Simulation summary

Calculations on Cs2NiTe2S [P-1] with r2SCAN+rVV10 yield a theoretical density of 4.96 g/cm³, an E_compound − E_competing phases of 85 meV per atom and an atomization energy per atom of 3.26 eV atom⁻¹.
Calculations on the (10-12) surface of Ca2NiCuAs2 [P-6m2] with DFT-r2SCAN (remark: on the NiAs side of (10−12), C next to Ca and Ni, H to Ni) yield a kinetic barrier to dissociative adsorption of CH4 gas with the r2SCAN meta-GGA of 0.42 eV, a r2SCAN activation energy for dissociation of adsorbed CH4 of 0.60 eV and a r2SCAN TS energy for CH4 dissociation relative to the gas-phase molecule and clean surface of 0.42 eV.
Calculations on YNi2Zn3(10-10) surface [P6/mmm] (NM calculation) with DFT-r2SCAN yield a WF of 4.04 eV.
With r2SCAN+U, we obtain for K2TiGeSi2O9 [P21/m] a heat of formation of -2.78 eV atom⁻¹.
With DFT-r2SCAN, we obtain for the O(i) defect in Ti3InB [Pm-3m] an O binding energy (one added atom) of 3.91 eV, a ΔV_rel(O_i) of 3.9 Å³ and a change in total magnetization of the cell upon insertion of one O atom of 0.00 μ_B.
Calculations on RaTiN2 [I-42d] with DFT-HSE06 yield a theoretical minimum vertical gap between the valence and conduction bands of 2.69 eV and a bandgap calculated with spin–orbit coupling (SOC) of 2.55 eV.
With r2SCAN+rVV10, we obtain for Li4MgSiTe4I2 [C222] a mean atomic volume of 30.6 Å3/atom.
Calculations on Ti18Al5Sn7N9 [Cm] with DFT-r2SCAN yield a theoretical density of 5.76 g/cm³, an E_compound − E_competing phases of 39 meV per atom, an atomization energy per atom of 5.42 eV atom⁻¹ and a DOS at the Fermi level of 0.39 per eV per atom.
With DFT-HSE06, we obtain for Y5Bi2InS12 [C2/c] a heat of formation of -1.61 eV atom⁻¹.
Calculations on Ca2SiSe4 [Pnma] with an estimate of Ce³⁺'s light (PBEsol ΔSCF and a learned potential's force constants) yield a predicted Stokes shift ΔS of the Ce³⁺ activator of 0.41 eV and an estimated FWHM of each of the two Ce³⁺ emission bands at 300 K of 245 meV.
Calculations on Ba3AgPb3 [C2/m] with DFT-r2SCAN yield a mean atomic volume of 37.5 Å3/atom.
Calculations on SnS [Cc] (NM calculation) with r2SCAN+rVV10 yield a theoretical band-gap energy of 1.28 eV. Experimentally, SnS (orthorhombic, Pnma) has a band gap of 1.08 eV.
Calculations on CsSrMnCrN4 [Pbcm] with DFT-r2SCAN yield a heat of formation of -0.68 eV atom⁻¹.
Calculations on antiperovskite Fe3PtN with DFT-r2SCAN yield a mean atomic volume of 11.4 Å3/atom.
Calculations on cubic CdTe with r2SCAN+rVV10 yield an Eb (hydrogenic donor) of 11.4 meV, an aB* of a hydrogen-like donor of 59.9 Å and a static permittivity εs in the screened Coulomb potential of a point charge of 10.5.
With RPBE, we obtain for Pd2IrSbTe2(001) surface [Pnma] (slab: large) an energy of hydrogen adsorption with the revised Perdew–Burke–Ernzerhof (RPBE) functional of -0.24 eV, an energy of sulfur adsorption with the revised Perdew–Burke–Ernzerhof (RPBE) functional of 0.21 eV and a ΔE_H* − ΔE_S* (RPBE) of -0.45 eV.
With the study of adsorption in HSE06 (starting from r2SCAN's structures), we obtain for Be2Ti3N4(0001) surface [R-3m] an E_ads(Cl) from HSE06 of -1.78 eV.
Calculations on Nb5MoSb2 [P-4m2] with DFT-r2SCAN yield a magnetization M of 0.00 Bohr magnetons per atom.
With r2SCAN+D4, we obtain for GeF2 [P212121] a magnetization M of 0.00 Bohr magnetons per atom.
Calculations on Ta7Te4Se9 [R3] with DFT-r2SCAN yield a heat of formation of -0.75 eV atom⁻¹.
With DFT-r2SCAN, we obtain for Y2CF2(0001) surface [P-3m1] a γ_surf of 0.36 J m-2.
With HSEsol, we obtain for Fe24TeS47 [Pm] a heat of formation of -0.54 eV atom⁻¹.
Calculations on PbZrO4 [Cmmm] with DFT-r2SCAN yield a theoretical band-gap energy of 1.44 eV.
Calculations on Ba2P2Se6 [P21/c] with DFT-HSE06 yield a theoretical band-gap energy of 3.17 eV.